Relaxed structures from a DFT study of H on O's site in ZnO (P63mc)

They can include metastable forms and reference structures, such as a clean host or a free molecule. Learned potentials proposed many of the starting structures, and made any amorphous part.

A periodic cell (HO35Zn36, charge +1), relaxed in r2SCAN:
72
Lattice="9.7064 0 0 4.8532 8.406 0 0 0 10.4233" pbc="T T T"
O 3.201 1.872 1.957
O 6.465 1.872 1.959
H 9.793 1.914 1.983
O 8.108 4.638 1.968
O 11.313 4.633 1.957
O 4.856 4.673 1.954
O 6.455 7.504 1.969
O 9.705 7.468 1.961
O 12.942 7.465 1.961
Zn 4.815 0.928 2.589
Zn 1.597 0.951 2.585
Zn 3.249 3.741 2.604
Zn 6.462 3.744 2.609
Zn 9.71 3.712 2.59
Zn 4.858 6.528 2.607
Zn 8.081 6.532 2.591
Zn 11.302 6.502 2.591
Zn 7.91 0.832 2.671
O 1.601 0.954 4.536
O 9.717 3.716 4.541
O 4.863 0.945 4.559
O 8.104 0.945 4.579
O 3.246 3.743 4.569
O 6.484 3.741 4.574
O 8.098 6.545 4.56
O 11.339 6.543 4.561
O 4.863 6.551 4.572
Zn 3.239 1.873 5.19
Zn 6.466 1.886 5.225
Zn 9.717 1.876 5.247
Zn 4.867 4.681 5.201
Zn 8.107 4.68 5.195
Zn 11.333 4.674 5.195
Zn 6.486 7.485 5.191
Zn 9.72 7.48 5.193
Zn 12.954 7.464 5.224
O 3.226 1.861 7.166
O 6.471 1.861 7.193
O 9.702 1.865 7.214
O 4.853 4.669 7.173
O 8.094 4.665 7.172
O 11.315 4.664 7.171
O 6.472 7.475 7.167
O 9.704 7.468 7.168
O 12.939 7.473 7.191
Zn 1.624 0.921 7.812
Zn 4.841 0.925 7.801
Zn 8.076 0.924 7.828
Zn 3.233 3.731 7.79
Zn 6.468 3.738 7.801
Zn 9.702 3.744 7.816
Zn 4.857 6.534 7.801
Zn 8.085 6.534 7.798
Zn 11.314 6.531 7.802
O 1.635 0.946 9.81
O 4.87 0.943 9.78
O 8.118 0.954 9.831
O 3.255 3.749 9.769
O 6.49 3.75 9.779
O 9.724 3.745 9.816
O 8.105 6.549 9.78
O 4.874 6.553 9.779
O 11.341 6.551 9.782
Zn 9.737 1.885 10.32
Zn 3.269 1.893 10.398
Zn 6.476 1.891 10.395
Zn 4.872 4.686 10.395
Zn 8.094 4.692 10.41
Zn 11.361 4.691 10.399
Zn 6.492 7.47 10.41
Zn 9.724 7.483 10.404
Zn 12.963 7.468 10.398
